formula, space group, case, experiment, method, remark, work function [eV]
Al3Ag, Pm-3m, "(111) facet, 18.8 Å film", -, RPBE+D3, -, 3.99
PdTe2, -, "(10-10) film, about 11 Å thick, with P for the outermost Te", -, GGA-PBE, -, 5.14
GeSb2Se4, R3m, "sheet, 2 layers", -, rev-vdW-DF2, doubtful, 4.69
Ni2GeSi, Pmc2_1, "(010) facet, 11.3 Å film", -, GGA-PBEsol, -, 4.45
Al, Fm-3m, "(110) facet, 9.9 Å film", "work function = 4.06 eV (fcc, (110) face)", GGA-PBEsol, -, 4.01
Ag2Ni3Sn2, Cm, "(010) facet, 6.0 Å film", -, GGA-PBEsol, -, 4.52
TaP, P-6m2, "(11-20) facet, 11.6 Å film", -, r²SCAN, -, 4.17
WMo2Si6, C222, "(001) facet, 19.8 Å film", -, GGA-PBEsol, -, 4.27
TaWN2, P3m1, "(11-20) facet, 6.0 Å film", -, GGA-PBEsol, -, 3.88
ZrTa2C3, Pmmn, "(010) facet, 9.1 Å film", -, rev-vdW-DF2, -, 3.81
PdSe2, Pa-3, "(001) facet, 12.5 Å film", "PdSe2 (puckered pentagonal layered, Pbca): work function = 4.88 eV (film, 20 layers, Kelvin probe force microscopy)", RPBE, -, 4.81
CuZnSn, Fmmm, "(110) facet, 4.5 Å film", -, GGA-PBE, -, 4.50
ε-FeSi, P213, "(001) surface, 8.8 Å film", -, GGA-PBEsol, doubtful, 4.65
Ni3Al4, C2/m, "(001) surface, 9.1 Å film", -, GGA-PBEsol, -, 4.51
HfPtSi, Pnma, "(010) facet, 5.9 Å film", -, rev-vdW-DF2, -, 4.77
Fe3Co, -, "(010) film, about 8 Å thick ({110} on the underlying cubic axes)", -, r²SCAN, -, 4.89
YRu2P2, I4/mmm, "(100) surface, 8.0 Å film", -, r²SCAN+SOC, -, 4.23
Pd2SnGe, Pmn2_1, "(100) facet, 7.1 Å film", -, LDA, -, 4.71
ZrSi2, Cmcm, "(001) facet, 7.4 Å film", ZrSi2 (Cmcm): work function = 4.1 eV, AM05, -, 4.07
TaSiC2, P6_3mc, "(10-10) facet, 13.9 Å film", -, GGA-PBEsol, -, 4.80
C54 TiSi2, -, "(001) facet, 10.7 Å film", TiSi2 (Fddd): work function = 3.95 eV, LDA, -, 3.96
ZrSeTe, P3m1, "sheet, 2 layers", -, r²SCAN, doubtful, 5.06
NiAl4, R-3m, "(10-11) surface, 9.8 Å film", -, LDA, -, 4.11
CoSn2, I4/mcm, "(101) surface, 6.1 Å film", -, GGA-PBE, -, 4.24